Simulation summary

TPSSh predicts that MgHgPb2As4 (space group I-4) (-0.5% biaxial strain in the (001) plane) has a computed band gap of 0.00 eV.

evGW0@r2SCAN predicts that La2ScInO6 (space group P2_1/c, no. 14) (P = 9 GPa) has a computed band gap of 6.60 eV.

DFT-r2SCAN predicts that Lu4SiSe3 (space group I4/mmm, no. 139) has a computed band gap of 0.00 eV.

M11 predicts that Pb3ZnSSe3 (space group Amm2, no. 38) (P = 2 GPa) has a computed band gap of 4.98 eV.

DFT-HSE06 predicts that Sn2TiO4 (space group P4_2/mbc, no. 135) has a computed band gap of 2.06 eV. When Sn2TiO4 (P42/mbc) is measured, the optical gap is 1.5 eV (roughly, the onset of the photovoltage, at an unstated temperature, by surface photovoltage spectroscopy, on a powder).

r2SCAN0 gives C10H14O4Pt (space group P-1, no. 2) (under biaxial strain of -0.5% in the (001) plane) a computed band gap of 4.47 eV.

DFT-r2SCAN predicts that MnB4 (space group Immm, no. 71) (under biaxial strain of +1.2% in the (100) plane) has a computed band gap of 0.00 eV.

r2SCAN+D3(BJ) gives Mo3NbW2Ag2 (space group Pmm2, no. 25) (P = 3 GPa) a computed band gap of 0.00 eV.

PBE0 gives Pb2Ti4O9F2 (space group C2/m, no. 12) (+2% (010) biaxial strain, out-of-plane dimension fixed) a computed band gap of 4.46 eV. In experiments on unstrained Pb2Ti4O9F2 (C2/m), the band gap is 3.0 eV (powder, UV-visible diffuse reflectance).

DFT-HSE06 predicts that In6GaP2Sb5 (space group R3m, no. 160) (P = 6 GPa) has a computed band gap of 0.00 eV.

r2SCAN+SOC gives La3Cu2Sn4 (space group C2/m) (+2% biaxial strain in the (100) plane, other dimensions held) a computed band gap of 0.00 eV.

SCAN0 predicts that Cu2AlBO4 (space group I-4, no. 82) has a computed band gap of 3.13 eV.

PBEsol+D3(BJ) gives Cu2SO3 (space group P2_1/c, no. 14) (under biaxial strain of +1.6% in the (010) plane) a computed band gap of 1.84 eV.

r2SCAN0 gives rhombohedral BiFeO3 (space group R3c) (+5.4% shear strain between [1-100] and [11-20]) a computed band gap of 4.74 eV.

HSEsol gives C2H6Cl2SO (space group P21) a computed band gap of 3.82 eV.

DFT-HSE06 predicts that Cd3Zn3S2Se4 (space group P3m1, no. 156) has a computed band gap of 1.88 eV.